Computed values

At the HSE06 level, lead bromide iodide in No. 62 shows a computed electronic band gap of 3.23 eV.
At the r2SCAN+rVV10 level, C3NI in No. 11 shows a cell volume per atom of 20.5 A^3/atom.
According to r2SCAN, KVBr3 in No. 62 has a cell volume per atom of 29.6 A^3/atom.
According to r2SCAN, GaVO4 in Cmcm (no spin) has a mass density of 4.46 g/cc and a cohesive energy per atom of 5.48 eV/atom.
At the PBE level, MgCo2Sn in Fm-3m shows a computed electronic band gap of 0.00 eV.
At the r2SCAN level, Lu3CdN in No. 221 shows a net spin moment of 0.00 μ_B/atom.
According to r2SCAN, potassium aluminum tungstate in No. 164 has a mass density of 4.96 g/cc, a decomposition energy ΔE_d (compound minus competing phases) of 11 meV atom⁻¹ and a cohesive energy per atom of 6.15 eV/atom.
According to PBE, CeFe4Al8 in No. 139 has a cell volume per atom of 14.8 A^3/atom.
At the PBE level, BaPtAl4Si2 in No. 123 shows a formation enthalpy of -0.57 eV/atom.
At the r2SCAN+rVV10 level, PbCdIn2Te4 in No. 123 shows a formation enthalpy of -0.40 eV/atom.
At the r2SCAN level, GdPt2 in No. 194 shows a shear modulus of elasticity of 49 GPa and a Young's modulus (Y) of 135 GPa.
When LiZnPS4 (I-4) is measured, the band gap is 3.38 eV (powder, optical gap). At the HSE06 level, lithium zinc thiophosphate in No. 112 shows a computed electronic band gap of 3.72 eV.
According to r2SCAN+rVV10, K2LiYBi2 in No. 115 has a cell volume per atom of 35.1 A^3/atom.
At the r2SCAN+rVV10 level, Ir2NbSb in No. 225 shows a cell volume per atom of 16.9 A^3/atom.
According to r2SCAN, Al(HF2)F2 in No. 146 has a formation enthalpy of -3.10 eV/atom.
According to r2SCAN+D4, LaTeI in Pmmn has a formation enthalpy of -1.79 eV/atom.
At the r2SCAN+rVV10 level, Ba2Bi2O2Se3 in No. 12 shows a mass density of 6.74 g/cc, a decomposition energy ΔE_d (compound minus competing phases) of -53 meV atom⁻¹ and a cohesive energy per atom of 4.33 eV/atom.
At the r2SCAN level, LiAg3Bi2O6 in No. 5 shows a cell volume per atom of 15.7 A^3/atom.
At the r2SCAN+rVV10 level, Ca2Pm3S4 in No. 164 shows a cell volume per atom of 25.2 A^3/atom.
At the r2SCAN+rVV10 level, Cs2AgI2Cl4 in No. 139 shows a formation enthalpy of -1.24 eV/atom.
As measured, AgBiSe2 (P-3m1) has a band gap of 0.6 eV (at an unstated temperature). According to HSE06, rhombohedral AgBiSe2 in R-3m has a computed electronic band gap of 0.73 eV.
At the r2SCAN level, Mn2SeS in No. 99 shows a max. atomic moment of 4.01 μB, a saturation magnetization of 0.00 T and a lowest energy among non-FM spin configurations, referenced to FM of -359 meV per magnetic atom.
According to r2SCAN, CuMnF6 in No. 13 has a net spin moment of 0.00 μ_B/atom.
At the r2SCAN level, Li2NdPt3In3 in No. 38 (remark: 4f moments left out) shows a net spin moment of 0.00 μ_B/atom.